When Nb$_{4}$InAlC$_{2}$ (#187) is calculated with HSE06, the average DOS within approximately ±0.2 eV of the Fermi level is 0.340 states/eV per atom.
We ran PET-OMat-S (machine-learned potential) on Pt$_{4}$GeTe$_{5}$ (#166) and found that its Hill-averaged shear modulus G$_{H}$ is 32.05 GPa, its polycrystalline Young's modulus (Hill) is 85.96 GPa, its elastic stiffness coefficient c$_{11}$ is 134.9 GPa, its elastic stiffness coefficient c$_{12}$ is 59.86 GPa, its elastic stiffness coefficient c$_{13}$ is 78.37 GPa and its elastic stiffness coefficient c$_{33}$ is 109.5 GPa.
We ran GW (G0W0@r²SCAN) on Mg$_{3}$BN$_{3}$ (#123) (+1.5% equibiaxial strain in (100), other strain components zero) and found that its calculated smallest valence-to-conduction band gap at the same k-point is 1.964 eV.
When SnGeTe3 (P-31m) is calculated with r²SCAN+rVV10, the incompressibility is 27 GPa.
We ran PBEsol on Ba$_{2}$Sc$_{2}$O$_{5}$ (#12) and found that its median of the energy distribution of optical transitions is 7.842 eV.
When C$_{20}$H$_{14}$N$_{2}$ (#2) (at p = 3 GPa) is calculated with r²SCAN+D3(BJ)-ATM, the volume is 7.8 Å3/atom. In the lab, C20H14N2 (P-1) at ambient pressure shows a volume of 9.23 Å³/atom (293 K, diffraction).
We ran PBEsol on PuGe2 (C2/c) (+1.5% uniaxial strain along [001]) and found that its highest spin moment of any atom is 4.944 μ_B.
When Al$_{4}$RuCo$_{4}$Ni (#123) is calculated with PBEsol, the crystallographic density D$_{x}$ is 7.236 g/cm^3, the mean nearest-neighbor separation is 2.454 Å, the lattice parameter a is 2.871 Å, the c-axis length is 14.02 Å and the mean bond length between the Al site and its 14 nearest neighbours is 2.645 Å.
When MgCdZn$_{2}$O$_{4}$ (#119) is calculated with TASK, the average electron effective mass is 0.26 m_0.
We ran PBEsol on In$_{3}$Ga$_{4}$P$_{4}$As$_{3}$ (#160) (-3% isotropic strain within the (0001) plane) and found that its volume is 22.4 Å3/atom.
When CuMg3O4 (R-3m) (on the lattice of CdMg3O4) is calculated with PBEsol, the average DOS within approximately ±0.2 eV of the Fermi level is 0.520 states/eV per atom, the spin polarisation near the Fermi level is -99.98 % and the highest spin moment of any atom is 0.616 μ_B.
We ran PBEsol on Mg$_{4}$ZnSeTe$_{4}$ (#119) and found that its elastic stiffness coefficient c$_{13}$ is 35.14 GPa, its elastic stiffness coefficient c$_{33}$ is 52.08 GPa, its elastic stiffness coefficient c$_{44}$ is 18.30 GPa, its Poisson's ratio ν$_{H}$ in the Hill approximation is 0.348, its longitudinal wave speed c$_{L}$ in a polycrystal is 3.822 km/s and its polycrystalline shear wave velocity is 1.845 km/s.
We ran PBEsol on URhGa$_{5}$ (#123) (uniaxial [100] strain of +2.4%, laterally clamped) and found that its average DOS within approximately ±0.2 eV of the Fermi level is 0.658 states/eV per atom, its strain energy is 7.009 meV atom⁻¹ and its uniaxial stress (tension positive) is 5.206 GPa.
We ran HSE06 on GeSb$_{4}$Se$_{7}$ (#164) (under uniaxial strain of +0.5% in the [1-100] direction) and found that its calculated smallest valence-to-conduction band gap at the same k-point is 0.363 eV.
We ran r2SCAN on B7NP6 (I-4m2) (+3% biaxial strain in the (001) plane) and found that its hole conductivity effective mass (directional harmonic mean) is 0.327 m_0, its strain energy is 24.09 meV atom⁻¹ and its average in-plane stress (tensile positive) is 11.56 GPa.
We ran PBEsol on RuFeO$_{3}$ (#161) and found that its ΔE$_{f}$ is -1.07 eV atom⁻¹.
When ZnSiO$_{3}$ (#72) is calculated with r2SCAN (remark: without LO-TO splitting), the maximum zone-center phonon frequency (no LO-TO splitting) is 1126 cm-1.
When CuIn$_{3}$As$_{2}$S$_{2}$ (#115) is calculated with r2SCAN, the volume is 24.7 Å3/atom.
When BiSBr (#62) (lattice parameters set to BiSI values) is calculated with LDA (remark: doubtful), the hole conductivity effective mass (directional harmonic mean) is 1.194 m_0.
When Ta$_{5}$W$_{3}$ (#123) (uniaxial [001] strain of -2.4%, laterally clamped) is calculated with PBEsol, the average DOS within approximately ±0.2 eV of the Fermi level is 0.842 states/eV per atom, the strain energy is 11.15 meV atom⁻¹ and the uniaxial stress (tension positive) is -9.054 GPa.
When Ga$_{3}$N$_{2}$P (#36) is calculated with HSE06, the calculated bandgap energy is 2.94 eV.
When C$_{4}$O$_{2}$Se$_{4}$ (#14) (at p = 6 GPa) is calculated with HSE06+D3, the volume is 15.2 Å3/atom.
When SrO$_{2}$ (#62) (+0.5% isotropic strain within the (010) plane) is calculated with r2SCAN, the hole conductivity effective mass (directional harmonic mean) is 1.666 m_0, the strain energy is 0.200 meV atom⁻¹ and the average in-plane stress (tensile positive) is 0.672 GPa.
When Sn$_{2}$Cu$_{5}$S$_{7}$ (#5) (+1.2% isotropic strain within the (100) plane) is calculated with r2SCAN, the lattice parameter a is 11.90 Å, the lattice constant b is 5.454 Å, the c-axis length is 8.603 Å, the crystallographic density D$_{x}$ is 4.694 g/cm^3, the mean nearest-neighbor separation is 2.311 Å and the shortest center-to-vertex distance in the Cu coordination polyhedron is 2.283 Å. When Sn2Cu5S7 (C2) is measured, a = 12.058, b = 5.406, c = 8.503 Å (293 K, synchrotron powder diffraction, on the paper's own axes).